DFT results

| Compound | Space group | Case | measured | Functional | Result |
|---|---|---|---|---|---|
| AuCuNi2Sn4 | P2/m, monoclinic | Co dopant on a Ni site (next to 2 Cu and 6 Sn), 1 of 8 replaced | - | PBEsol | unit-cell edge length a 5.158 Å; b 4.069 Å; c 7.001 Å; ⟨d⟩ from the doped site to its 8 NNs 2.565 Å; atomic volume change ΔΩ/Ω_0 -0.209 % |
| monoclinic yttrium orthoniobate | - | (0 1 0) surface, film thickness 5.5 Å | - | PBEsol | average nearest-neighbor distance 1.905 Å; slab thickness d between the centres of the outermost atoms 4.626 Å; minimum distance between any two atoms 1.840 Å |
| CdGa2In2MgO8 | Pm, monoclinic | - | - | PBEsol | reciprocal of the direction-averaged inverse hole effective mass 1.868 m0; energy relative to the composition-weighted average of InGaMgO4 and InGaCdO4 in their R3m forms 4.910 meV per atom |
| Al2N3Sc | P6_3mc, hexagonal | neutral Sc self-interstitial, periodic cell with 48 atoms | - | HSE06+D3(BJ) | calculated maximum gap around the Fermi energy 2.031 eV; calculated energy of the lowest unoccupied state relative to the highest occupied state 0.886 eV; cell spin magnetic moment 1 μ_B; maximum atom-resolved spin moment 0.366 μ_B |
| GeO4Si | P-42_1m, tetragonal | N dopant on an O site (next to 2 Ge and 1 Si), x_N = 12.5% | - | PBE+D3 | calculated maximum gap around the Fermi energy 2.230 eV; calculated energy of the lowest unoccupied state relative to the highest occupied state 0.366 eV |
| Cr3Fe2 | C2/m, monoclinic | (1 0 0) surface, film thickness 17.1 Å | - | LDA | electronic DOS in a window of about ±0.2 eV centered on the Fermi energy 1.335 states/eV per atom; electron spin polarization in an energy window around E_F 5.95 %; maximum atom-resolved spin moment 1.409 μ_B |
| CuW | P4/nmm, tetragonal | (1 0 0) surface, film thickness 4.8 Å | - | PBEsol | electronic DOS in a window of about ±0.2 eV centered on the Fermi energy 0.774 states/eV per atom |
| MgSe2Zn | P3m1, trigonal | neutral Mg-site vacancy, 36-site supercell, all Δμ = 0 relative to the elemental phases | - | PBEsol | defect formation energy 4.7 eV |
| orthorhombic tin(II) selenide | Pnma, orthorhombic | two-dimensional crystal, number of layers: 3 | SnSe (orthorhombic (GeS-type, Pnma)): ionisation energy = 4.92 eV ((100) face, XPS secondary cut-off) | SCAN | ionization potential 4.5 eV |
| Mg2Zn5O7 | R3m | Ag substituting for Zn (site 5 of 5), 1 in 15 | - | PBE | calculated maximum gap around the Fermi energy 0.874 eV; calculated energy of the lowest unoccupied state relative to the highest occupied state 0.000 eV |
| C4GeSi3Sn2 | P3m1, trigonal | (11-20) surface, film thickness 6.9 Å | - | LDA | E_vac − E_F 4.6 eV |
| Zr5CN4 | C2/m | (100) surface, 18.7 Å film | - | PBEsol | electronic DOS in a window of about ±0.2 eV centered on the Fermi energy 0.319 states/eV per atom |